Simulation summary

* In₁₁Ti₅ in P4mm, No. 99: PBEsol formation energy -0.13 eV/atom
* CuAu₃ in Pmmn, No. 59, -1.6% biaxial strain in the (001) plane: SevenNet-l3i5 (machine-learned potential) V/N 16.6 Å³/atom [expt.: unstrained CuAu3 (Pm-3m): volume = 15.58 Å³/atom (diffraction)]
* ferroelectric thiourea (CH₄N₂S): r2SCAN0 computed electronic band gap 5.57 eV
* NiPtRhOs in Pmmm, No. 47, on the lattice of FeRhPtNi: PBEsol net magnetization 0.00 μB/atom
* Al2PAs in Pmn21, -1.2% uniaxial strain along [010]: HSE06 conduction-band effective mass 0.32 m0
* Cr₃As₂O₈ in P1̄, No. 2, on the lattice of Cu3As2O8: r2SCAN+rVV10 computed electronic band gap 1.22 eV
* MgCdHg2Se4 in R3m, R3m order with 10% unlike pairs: SevenNet-0+D3(BJ) (machine-learned potential) formation energy -0.53 eV/atom
* Ga₄ScHfLa₂ in P4/mmm, No. 123: PBEsol V/N 21.4 Å³/atom
* Fe₃ScCa₂O₈ in Cm, No. 8: r2SCAN largest atomic spin magnetic moment 4.012 μ_B
* CmPt₂ in Fd3̄m, No. 227, -0.5% uniaxial strain along [111]: PBEsol density of states within about 0.2 eV of the Fermi energy 0.501 states/eV per atom, largest atomic spin magnetic moment 6.686 μ_B, E_strain 0.368 meV atom⁻¹, uniaxial tensile stress (negative in compression) -1.280 GPa
* Pt₅Fe in Cmmm, No. 65: PBEsol density of states within about 0.2 eV of the Fermi energy 1.030 states/eV per atom, spin polarisation of the electronic states near the Fermi level -16.13 %, largest atomic spin magnetic moment 3.195 μ_B, orbital magnetic moment of the most magnetic element 0.052 μ_B
* BiPd₆Ca in Cmmm, No. 65: vdW-DF3-opt1 density of states within about 0.4 eV of the Fermi energy 0.512 states/eV per atom
* GeGaF₅ in C2/c, No. 15: r2SCAN median of the energy distribution of optical transitions 9.539 eV
* Cr3Si-type Mo₃Si, -1.5% uniaxial strain along [001]: HSE06 (remark: doubtful) density of states within about 0.2 eV of the Fermi energy 0.371 states/eV per atom
* Hg₂SnSTe₂ in P3̄m1, No. 164: r2SCAN calculated density 8.349 g/cc, avg. NN distance r_NN 2.942 Å, lattice parameter along the a axis 4.239 Å, cell length c 10.32 Å, average distance from the Hg site to its 6 nearest neighbors 2.969 Å
* Ag5PO4F2 in Amm2, +1.5% uniaxial strain along [100]: PBEsol E_strain 0.580 meV atom⁻¹, uniaxial tensile stress (negative in compression) 0.888 GPa